We ran hybrid DFT (HSE06) on PbCdSeTe (R3m) (+3% uniaxial strain along [11-20], other dimensions held) and found that its calculated minimum direct band gap is 1.324 eV.
When SnO2 (P4_2/nmc) is calculated with GW (G0W0@PBE), the calculated minimum direct band gap is 2.051 eV. As measured, SnO2 (P42/mnm) has a band gap of 3.6 eV (300 K, optical).